Within PET-OMat-S (machine-learned potential), beta-Nb2C in P-31m (at 3 GPa) is found to have a volume of 14.1 Å³/atom.
SiO2 in P6322, no. 182 (-2% uniaxial strain along [1-100]) was studied in r²SCAN, where its volume equals 15.4 Å³/atom. Experiment gives unstrained SiO2 (P3121) a volume of 12.56 Å³/atom (diffraction).
Within PET-OMAD-S (machine-learned potential), Nb3MoRu2 in P4/mmm, no. 123 (-0.75% uniaxial strain along [001]) is found to have a volume of 15.7 Å³/atom.
Within PET-OMat-S (machine-learned potential), K3SeO4F in I4/mcm, no. 140 is found to have a volume of 18.1 Å³/atom.
Within DFT-LDA, MnNbS4 in P2/m, no. 10 (remark: doubtful: it relaxed to a cell whose proportions differ from the given one's by over 8%) is found to have a volume of 17.0 Å³/atom.
Au2CuPO4 in P1 was studied in GGA-PBEsol, where its volume equals 14.6 Å³/atom.
Within vdW-DF2, kesterite-type Cu2ZnGeTe4 (at 6 GPa) is found to have a volume of 27.5 Å³/atom.
Within GGA-PBEsol, GaIn3N2Sb2 in Pm is found to have a volume of 20.8 Å³/atom.
Within HSE, Ti6Al2PN in C2/m, no. 12 is found to have a volume of 15.0 Å³/atom.
In3BP2Sb2 in Cm, no. 8 was studied in PET-MAD-S 1.6+D3(BJ) (machine-learned potential), where its volume equals 25.1 Å³/atom.
Al3AuO6 in P-1 (at 4 GPa) was studied in SevenNet-0 (machine-learned potential), where its volume equals 10.2 Å³/atom.
TiNb3CN3 in P3m1, no. 156 (-2.4% uniaxial strain along [11-20]) was studied in GGA-PBEsol, where its volume equals 10.4 Å³/atom.
Within r²SCAN, ZrNi8 in I4/mmm, no. 139 (spins ferromagnetic) is found to have a volume of 11.6 Å³/atom.
Within MS2, Cd3ZnSeTe3 in P3m1 is found to have a volume of 31.1 Å³/atom.
C4H10N4O2 in P21/c was studied in r2SCAN+D3(BJ), where its volume equals 7.8 Å³/atom. Measurements on it find a volume of 8.16 Å³/atom (173 K, diffraction).
Within DFT-LDA, BaAlBr6 in Fm-3m, no. 225 (at 3 GPa) is found to have a volume of 38.2 Å³/atom.
Within OFR2, L12 HfPt3 is found to have a volume of 15.8 Å³/atom. Measurements on HfPt3 (P63/mmc) find a volume of 15.83 Å³/atom (diffraction).
Ti2Al3Ru3 in R-3m was studied in BEEF-vdW, where its volume equals 15.0 Å³/atom.
Within r²SCAN, Lu2AlNbO7 in Cm, no. 8 (+1.6% biaxial strain in the (001) plane) is found to have a volume of 14.4 Å³/atom.
Within r²SCAN, Cs2ScI5 in P4/mmm, no. 123 (-1.5% uniaxial strain along [001]) is found to have a volume of 50.5 Å³/atom.
Pd3TiTeSe7 in Cm, no. 8 was studied in r2SCAN+D3(BJ), where its volume equals 21.6 Å³/atom.
Within GGA-PBEsol, Fe2CoGe in F-43m is found to have a volume of 11.2 Å³/atom.
PdHF6 in C2/m (-1.5% biaxial strain in the (001) plane) was studied in r2SCAN+D3(BJ), where its volume equals 11.2 Å³/atom.
Within GGA-PBEsol, TlNa4Cl5 in Immm, no. 71 is found to have a volume of 24.3 Å³/atom.
Mg3Y3Hg3TlIn2 in Imm2 was studied in MACE-MPA-0 (machine-learned potential), where its volume equals 24.0 Å³/atom.
Os2PO5 in I41/amd, no. 141 (-3% uniaxial strain along [001]) was studied in r²SCAN, where its volume equals 11.6 Å³/atom.
Nb3W2Mo3 in Immm, no. 71 (-2% biaxial strain in the (001) plane) was studied in HSE, where its volume equals 15.9 Å³/atom.
β-MoGe2 in I4/mmm, no. 139 (-2.4% biaxial strain in the (100) plane) was studied in GGA-PBEsol, where its volume equals 14.3 Å³/atom. In experiments on unstrained MoGe2 (Pnma), the volume is 15.65 Å³/atom (diffraction).
Within PET-OMat-S (machine-learned potential), VPt in P4/nmm is found to have a volume of 14.6 Å³/atom. Measurements on VPt (P4/mmm) find a volume of 14.08 Å³/atom (diffraction).
Within HSE, SrCaPd2CuGe3 in P1, no. 1 is found to have a volume of 20.5 Å³/atom.
Within GGA-PBEsol, CoPdB2 in P21/c, no. 14 (-2% uniaxial strain along [010]) is found to have a volume of 8.9 Å³/atom.
SrCu3O4 in Pm-3n was studied in SevenNet-l3i5 (machine-learned potential), where its volume equals 11.6 Å³/atom.